First-principles data

formula; symmetry; case; theory; calculated widest gap near the Fermi level [eV]; calculated gap between filled and empty levels [eV]; experimental value
Zn5MgSSe5; Pm, No. 6; tellurium on the selenium site (site 5 of 5), 1 out of 10; HSE06; 2.296; 2.296; -
monoclinic Cu2SiS3; -; -; DD-RSH-CAM; 2.954; 2.954; band gap 2.56 eV (powder)
AgTl3Te2; P21/c; Hg substituting for Tl (12-fold site), 1 in 12; HSE06; 0.826; 0.000; -
Y3Sc2InN6; Cm; La substituting for Y (site 2 of 3), 1 in 6; HSE06; 1.621; 1.621; -